DFT results

rhombohedral Ti8O13 [R-3] | r²SCAN+U | calculated density: 3.88 g/cm3 | formation energy ΔEcp relative to the most competing phases: 36 meV per atom
orthorhombic Ga5MgCa6 [Cmmm] | r2SCAN | net magnetization: 0.00 μB per atom
Sr2Ru2O9 [P-1] | r2SCAN | calculated density: 4.34 g/cm3 | formation energy ΔEcp relative to the most competing phases: 51 meV per atom | cohesion energy: 4.83 eV per atom | DOS at the Fermi level: 0.22 per eV per atom
trigonal GaCo3Fe2 [P-3m1] | r2SCAN | E(lowest non-FM order) − E(FM): 116 meV per magnetic atom
Bi2Te3-type In2Te3 [R-3m] | r²SCAN+rVV10 | calculated density: 6.57 g/cm3 | formation energy ΔEcp relative to the most competing phases: 50 meV per atom | cohesion energy: 2.93 eV per atom | DOS at the Fermi level: 0.22 per eV per atom; vs experimental value: In2Te3 (F-43m): density = 5.78 g/cm³ (300 K), cohesive energy = 2.72 eV per atom (heats of formation)
hexagonal TaCuSe2 [P6_3mc] | HSE06 | theoretical Eg: 0.28 eV
triclinic Pd7TiI [P-1] | r²SCAN+rVV10 | V/N: 17.1 Å^3/atom
orthorhombic HfLuBa2HO5 [Pmc2_1] | r2SCAN | net magnetization: 0.00 μB per atom
triclinic Sn7Ge15IrO48As [P1] | r²SCANh | E_f: -1.70 eV per atom
monoclinic Er2Ho3Se6 [C2/m] | r²SCAN+rVV10 | shear elastic modulus: 46 GPa | Young's modulus of elasticity: 114 GPa
Ba2MgTeS2 [Pnma] | r²SCAN+rVV10 | compression modulus: 42 GPa
cubic Nb4Ba3O12 [Im-3m] | r2SCAN | V/N: 14.0 Å^3/atom
Ba8O(O2)7 [I4mm] | a fit to the RPA's screening (on r²SCAN's bands) | inverse range of the dielectric screening: 1.38 Å⁻¹
hexagonal Nb6Sr10O25 [P-6] | HSE06 | theoretical minimum vertical gap between the valence and conduction bands: 3.51 eV
cubic GaFe6Ge [Fm-3m] | r2SCAN | net magnetization: 1.87 μB per atom
monoclinic TaLaO4 [P2_1] | HSE06 | E_f: -3.36 eV per atom
Ta2Se [P4/nmm] | r²SCAN+rVV10 | shear elastic modulus: 48 GPa | Young's modulus of elasticity: 123 GPa
cubic Cr2NaO4 [Fd-3m], (311) surface plane | r2SCAN | Ead (intact H2, r2SCAN): -0.16 eV
orthorhombic NbLa3O7 [Pnma] | r2SCAN | net magnetization: 0.00 μB per atom
trigonal S [P3_221] | r²SCAN+rVV10 | theoretical minimum vertical gap between the valence and conduction bands: 2.30 eV
cubic Ru15Ti16Sb [Fm-3m] | r²SCAN, harmonic | lowest zone-centre optical mode frequency calculated with r2SCAN (negative if imaginary): 109 cm^-1 | ω_max(Γ) (r2SCAN, no LO-TO splitting): 378 cm^-1 | lowest wavenumber of the cell-doubling phonons calculated with r2SCAN (negative if imaginary): 81 cm^-1 | softest unstable phonon frequency calculated with the r2SCAN functional (negative, or 0 if there is none): 0 cm^-1 | max. phonon freq. (r2SCAN): 378 cm^-1 | ⟨ωph⟩ (r2SCAN): 211 cm^-1
orthorhombic Mo2CsO6 [Cmmm], (010) surface plane | r2SCAN | specific surface energy: 0.27 J/m^2
monoclinic Cu2AgO4 [P2_1/c] | r2SCAN | calculated density: 6.14 g/cm3 | formation energy ΔEcp relative to the most competing phases: 91 meV per atom | cohesion energy: 3.57 eV per atom | DOS at the Fermi level: 0.23 per eV per atom
orthorhombic MgCuLaS3 [Cmcm] | a hybrid's calculation of manganese's light (HSE06 ΔSCF on r²SCAN+U's structure, scaled to measurement) | Mn²⁺ photoluminescence (PL) energy: 1.91 eV
LiVO2(OH)2 [C2/c] | r²SCAN+rVV10 | net magnetization: 0.00 μB per atom
orthorhombic IrNiCo2 [Cmcm] | r2SCAN | calculated density: 13.05 g/cm3 | formation energy ΔEcp relative to the most competing phases: -17 meV per atom | cohesion energy: 5.34 eV per atom | DOS at the Fermi level: 0.47 per eV per atom
triclinic ordered Hf0.75Ti0.25O2 [P-1] | r2SCAN | E_f: -3.65 eV per atom
monoclinic AlCa2LiAs2Se [P2/m] | r2SCAN | net magnetization: 0.00 μB per atom
rosiaite-type NiSb2O6 [P-31m] | r²SCAN+U | shear elastic modulus: 72 GPa | Young's modulus of elasticity: 187 GPa
monoclinic Pd6AsS [P2_1/m], (111) surface plane | r2SCAN (remark: on (111), next to Pd) | kinetic barrier to dissociative adsorption of H2 gas with the r2SCAN meta-GGA: 0.18 eV | energy of the H2 dissociation transition state with the r2SCAN functional: 0.18 eV | energy of dissociatively adsorbed H2 with adjacent fragments, using the r²SCAN functional: -0.29 eV
trigonal Au10Pd2Zr33C30 [P3], (0001) surface plane, slab: large | RPBE | E_ads(H) from RPBE: 0.08 eV | OH adsorption energy (RPBE): 1.17 eV | RPBE adsorption energy difference ΔE_H − ΔE_OH: -1.09 eV
trigonal ZnBaO2 [P3_121], missing O atom | the study of a defect (r²SCAN, against HSE06's band edges) | E_f(V_O) at EF = E_VBM + Eg/2 in the O-poor limit: 0.94 eV